VSi4C5 in R3m by r²SCAN => atomic volume 11 Å^3/atom
InGa2Al2P5 in Imm2 by HSE06 => energy difference ΔE with respect to the I-4m2 ordered configuration -1.384 meV atom⁻¹
ordered GaAs0.5Sb0.5 in Fdd2, I-42d ordering by r²SCAN => atomic volume 26 Å^3/atom
Hf3Ta2C3N2 in I4/mmm by r²SCAN (remark: without LO-TO splitting) => maximum zone-center phonon frequency (no LO-TO splitting) 651 1/cm
SrCrF6 in R-3m by mBEEF => atomic volume 13 Å^3/atom [experiment: volume = 12.52 Å³/atom (diffraction)]
Y3Co2Sn4 in P-6 by PET-OMat-S (machine-learned potential) => frequency of the lowest Γ-point optical mode (negative values denote imaginary frequencies) 86.97 1/cm
InSbSTe2 in Cm by PBEsol => atomic volume 28 Å^3/atom
TiRuCu in Cmcm by PBEsol => ρ 8.841 g/cc, average nearest-neighbor distance 2.539 Å, unit cell dimension a 3.117 Å, length of lattice vector b 12.79 Å, unit-cell edge length c 4.005 Å, ⟨d⟩ from the Ru site to its 12 NNs 2.710 Å
NbRu3O8 in C2/m by BEEF-vdW => electronic DOS in a window of about ±0.4 eV centered on the Fermi energy 0.758 states/eV per atom
ordered Ga0.875Al0.125As0.25Sb0.75 in Pm by PET-OMAD-S+D3(BJ) (machine-learned potential) => incompressibility 57 GPa
Cs2Rb2AgAuP2 in C2, strained +2.4% in shear between [010] and [100] by HSE06 => calculated band gap 1.6 eV
C20H14N2 in P-1, at 2 gigapascals by HSE06+D3 => me* 2.46 m₀
LiNbCoAl in F-43m, -1.6% axial strain in the [110] direction by r²SCAN => absorption edge at α = 10 μm⁻¹ 1.425 eV, R at 589 nm 67.70 %, refractive index n (λ = 589 nm) 6.968, optical constant k at λ = 589 nm 4.775, refractive index n (λ = 193 nm) 2.004, optical constant k at λ = 193 nm 1.906
Y12AlSn3 in P4/mmm by MACE-MPA-0 (machine-learned potential) => atomic volume 29 Å^3/atom
IrTl2PO8 in Cmmm by LAK => electronic DOS in a window of about ±0.4 eV centered on the Fermi energy 0.109 states/eV per atom, spin polarisation in the vicinity of the Fermi level 19.64 %, highest spin magnetic moment among all atomic sites 1.067 μ_B
LiGeBiSe3 in Cm by r²SCAN => formation energy -0.6 eV/atom